DFT results

Ni3S2 (space group R32) (-1.6% uniaxial strain along [11-20]) was studied in PBEsol, where its V/N equals 13 Å3/atom. When unstrained Ni3S2 (R32) is measured, the volume is 13.60 Å³/atom (diffraction).
Within PET-MAD-S 1.6 (machine-learned potential), Sn$_2$InCu$_3$Ag$_2$ (space group Pm) is found to have a Hill shear modulus of 18.83 GPa, a Hill Young's modulus E$_H$ of 52.39 GPa, a ν$_{VRH}$ of 0.391, a longitudinal acoustic velocity (polycrystalline average) of 3.458 km/s, a polycrystalline transverse sound velocity of 1.463 km/s and a Θ$_D$ (elastic) of 188.3 K.
Within LDA, NbTi3C4 (space group R-3m) is found to have a lattice parameter a of 3.052 Å, a c-axis length of 29.79 Å, a calculated density of 5.898 g/cm3, an average distance from each atom to its closest neighbor of 2.148 Å, a shortest center-to-vertex distance in the Ti coordination polyhedron of 2.137 Å and a largest Ti–ligand distance in the first coordination shell of 2.155 Å.
ordered Cs$_2$Hf$_{0.5}$Zr$_{0.5}$I$_6$ (space group R-3m) (-2% equibiaxial strain in (10-10)) was studied in PET-OMat-S (machine-learned potential), where its energy relative to the unstrained structure equals 1.912 meV per atom and its half-trace of the in-plane stress tensor (compression negative) equals -0.320 GPa.
Within Stillinger-Weber (force field), ordered CdSe$_{0.2}$Te$_{0.8}$ (space group R3m) is found to have a Hill shear modulus of 21.52 GPa, a Hill Young's modulus E$_H$ of 55.62 GPa, an elastic stiffness c11 of 75.47 GPa, an elastic stiffness c12 of 30.52 GPa, an elastic stiffness c13 of 27.69 GPa and an elastic stiffness c33 of 78.50 GPa.
Within PBEsol, TiNb2N3 (space group P-3m1) (on the lattice of ZrNb2N3) is found to have a calculated E$_{gap}$ of 0.0 eV.
monoclinic HfO2 (space group P21/c) was studied in PBE (remark: doubtful: it includes the strain energy of another functional's geometry), where its heat of formation equals -3.5 eV atom⁻¹. Experiment gives it a formation enthalpy of -1145 kJ/mol (298 K, Barin thermochemical tables).
Within HSE06, SiGe (space group P3m1) is found to have a calculated E$_{gap}$ of 1.1 eV. In the lab, Si0.5Ge0.5 (alloy, amorphous) shows an optical gap of 1.45 eV (film, hydrogenated a-Si,Ge:H, about 50 at.% Ge, glow discharge, Tauc plot).
Within r²SCAN, perovskite KMgF3 (space group Pm-3m) (remark: doubtful) is found to have a hole eff. mass (directional harmonic avg.) of 2.491 m₀.
ZrLa$_2$Ca (space group P-3m1) was studied in PBE, where its lattice parameter a equals 3.583 Å, its c-axis length equals 12.21 Å, its calculated density equals 5.005 g/cm3 and its average distance from each atom to its closest neighbor equals 3.440 Å.
GeYSbS$_4$ (space group I-4m2) (at p = 2 GPa) was studied in PBEsol, where its V/N equals 22 Å3/atom.
Within MACE-MPA-0 (machine-learned potential), Ge$_2$BiSbTe$_5$ (space group P1) (P1 ordered phase, 56% dissimilar pairs) is found to have a bulk modulus B$_0$ of 20 GPa.
ordered Ba$_{0.5}$Sr$_{0.5}$Zr$_{0.5}$Ti$_{0.5}$O$_3$ (space group Pmm2) was studied in HSE06, where its calculated smallest valence-to-conduction band gap at the same k-point equals 4.047 eV.
Within PBEsol, ordered In$_{0.5}$GaAl$_{0.5}$O$_3$ (space group Cm) (+1% equibiaxial strain in (100)) is found to have a calculated smallest valence-to-conduction band gap at the same k-point of 1.911 eV.
Within PBEsol, MoNbN$_2$ (space group P-3m1) (+2% equibiaxial strain in (10-10)) is found to have a density of states N(E) averaged over approximately E$_F$ ± 0.2 eV of 0.401 states/eV per atom, a ⟨v$_F$⟩ of 5.853 10⁵ m/s, an energy relative to the unstrained structure of 17.65 meV per atom and a half-trace of the in-plane stress tensor (compression negative) of 14.01 GPa.
rocksalt CaS (space group Fm-3m) was studied in PET-OMAD-S (machine-learned potential), where its V/N equals 22 Å3/atom. In experiments on it, the volume is 23.03 Å³/atom (diffraction).